BaGe5 (Imma): theory against experiment

Volume: calculated: DFT-PBEsol 22.73 Å³/atom; r2SCAN+rVV10 23.31 Å³/atom; SevenNet-0 (machine-learned potential) 24.33 Å³/atom; DFT-r2SCAN 23.82 Å³/atom | measured: 23.24 Å³/atom (293 K, diffraction)